Task: estimate the PBE result for the (11-20) facet of C1 Ca1 N2 [R-3m] (d_slab = 7.4 Å).
Answer: theoretical band gap 2.98 eV

Task: estimate the revPBE result for ScGaAl6N8 [F-43m].
Answer: theoretical band gap 3.42 eV

Task: estimate the PBE0 result for B3 AlP.
Answer: theoretical band gap 3.10 eV
Experimentally, it has a band gap of 2.45 eV (300 K).

Task: estimate the PBEsol result for the point defect Mn_Fe in B1 Co2 Fe1 [Pnma] (with 25% manganese).
Answer: density of states N(E) averaged over approximately EF ± 0.4 eV 0.943 states/eV per atom, electron spin polarization in an energy window around EF -42.23 %, total magnetization of the cell 18.17 μ_B and largest atomic spin magnetic moment 2.624 μ_B

Task: estimate the PBE result for the (001) facet of B1 YN (d_slab = 12.3 Å).
Answer: E_vac − E_VBM 3.21 eV

Q: What does PET-OMat-S (machine-learned potential) give for the (110) surface of WNi [P4/mmm] (5.6 Å film)?
A: The surface energy σ is 2.84 J/m2.

Q: What does PBEsol give for the point defect V_Cl× (site 1 of 3) in Cl6 Cs5 Rb1 [P-3m1] (36-atom simulation cell) (remark: doubtful)?
A: The total magnetization of the cell is 0.997 μ_B.

Q: What does PBE give for Ge1 Hf3 Rh3 Si2 [P-6]?
A: The density of states N(E) averaged over approximately EF ± 0.4 eV is 0.598 states/eV per atom.

Task: estimate the r2SCAN result for CaSbAsO6 [P312].
Answer: crystal density 4.918 g/cm3, mean nearest-neighbour (NN) spacing 1.924 Å, cell parameter a 5.059 Å, unit-cell edge length c 5.068 Å, mean Sb–neighbor distance (6 nearest neighbors) 1.985 Å and mean As–neighbor distance (6 nearest neighbors) 1.848 Å

Q: What does SCAN give for a neutral Pt interstitial in CdPtF6 [R-3] (32-atom cell, from the pure elements) (remark: doubtful: it includes the strain energy of another functional's geometry)?
A: The E_form is 2.63 eV.

Task: estimate the WC result for the (110) facet of zincblende GaAs [F-43m] (d_slab = 12.1 Å).
Answer: E_vac − E_VBM 4.85 eV
In experiments on it, the ionisation energy is 5.5 eV (zinc blende, single crystal, (110) face, cleaved in UHV).

Q: What does HSE06@PBE give for the (010) facet of O5 Ta2 [Cmmm] (d_slab = 19.5 Å)?
A: The theoretical minimum direct band gap is 3.854 eV.
When bulk O5 Ta2 (Amm2) is measured, the band gap is 4.0 eV (powder, diffuse reflectance).